PBEsol gives the (100) surface of MgCdTe2 in Pmn21 (11.4 Å film) an electron affinity of 3.6 eV.
r2SCAN+D3(BJ) predicts that a Bi dopant on a Mg site (6-fold site) in majindeite (Mg2Mo3O8) (on 1 of 4 sublattice sites) (remark: doubtful: this method may have relaxed the cell to another structure than the given one) has an energy of substitution of 4.5 eV.
SevenNet-l3i5 (machine-learned potential) gives CrIr2Pd in R-3m a mean atomic volume of 14 Å³ per atom.
BEEF-vdW gives SrAgAuSnS4 in C2 an average electron effective mass of 0.43 m0.
WC predicts that a S dopant on a Cl site (site 2 of 3) in RbCl3 in P-1 (on 1 of 18 sublattice sites) has a computed gap between the highest occupied and lowest unoccupied levels of 0.632 eV.
PBEsol predicts that a (100)-oriented surface of Mg2HgZn2Te5 in Imm2 (slab thickness = 4.4 Å) has a specific surface energy of 0.3 J/m^2.
PBEsol gives a (11-20)-oriented surface of Ni2CuAl4 in R3m (slab thickness = 4.1 Å) (remark: doubtful: the k-mesh, or the interpolation on it, may be too coarse) a mean density of states in a window of roughly ±0.2 eV centred on EF of 0.614 states/eV per atom.
HSE06 gives a (100)-oriented surface of MgH2OCl2 in Pnma (slab thickness = 13.2 Å) a valence band maximum below the vacuum level of 8.2 eV.
MS1 gives O substituting for N (site 3 of 3) in In4AlN5 in I-4m2 (1 in 25) (remark: doubtful: it includes the strain energy of another functional's geometry) an energy of substitution of -2.6 eV.
r2SCAN+rVV10 gives a Sb dopant on a Ti site in Tl3TiOF5 in P1 (on 1 of 4 sublattice sites) (remark: doubtful: it includes the strain energy of another functional's geometry) an energy of substitution of 7.3 eV.
HSE06 gives a Te dopant on a Se site (site 1 of 2) in Pd3AgSe6 in R3 (on 1 of 24 sublattice sites) an energy of substitution of -0.1 eV.
r2SCAN gives a Mo dopant on a Nb site (site 2 of 2) in β-bismuth orthoniobate (on 1 of 4 sublattice sites) a computed width of the largest electronic gap close to EF of 2.188 eV and a computed gap between the highest occupied and lowest unoccupied levels of 0.000 eV. Experiment gives BiNbO4 (P-1) an optical gap of 3.36 eV (at an unstated temperature, by diffuse reflectance, on a polycrystal).